{"compound": "In4ScY3", "space_group": "Im-3m", "method": "DFT-PBE", "energy of formation [eV/atom]": -0.47}
{"compound": "CuAgS", "space_group": "P6_3/mmc", "method": "DFT-r2SCAN", "net moment [μB/atom]": 0.00}
{"compound": "CsXeF6B", "space_group": "P3m1", "method": "a learned potential, harmonic, on a structure that the potential relaxed and DFT didn't", "lowest optical phonon at Γ (negative if imaginary) by a learned potential [cm⁻¹]": -17, "highest phonon at Γ without the LO shift by a learned potential [cm⁻¹]": 1142, "lowest phonon among the waves that double the cell (negative if imaginary) by a learned potential [cm⁻¹]": -18, "most imaginary phonon (negative, or 0 if there is none) by a learned potential [cm⁻¹]": -18, "top of the phonon spectrum by a learned potential [cm⁻¹]": 1166}
{"compound": "BiAg2YSe4", "space_group": "Imma", "method": "r2SCAN+rVV10", "volume [Å³/atom]": 24.2}
{"compound": "Be(BF4)2", "space_group": "I-42d", "method": "DFT-r2SCAN", "density [g/cm³]": 1.84, "energy above competing phases [meV/atom]": 32, "cohesive energy [eV/atom]": 5.21}
{"compound": "CsCl-type ZnSc", "method": "the RPA on formation and cohesion (on PBEsol's orbitals)", "formation energy by the RPA [eV per atom]": -0.40, "cohesive energy by the RPA [eV per atom]": 2.75, "measured": "formation enthalpy -83 kJ/mol, or -0.4301 eV/atom (298 K, high-temperature direct synthesis calorimetry)"}
{"compound": "Rb2Nb3Re3Te6", "space_group": "P-6", "method": "DFT-HSE06", "theoretical least direct gap [eV]": 1.17}
{"compound": "Ir2SrLi2O7", "space_group": "I4/mmm", "method": "DFT-r2SCAN", "theoretical band gap [eV]": 0.00}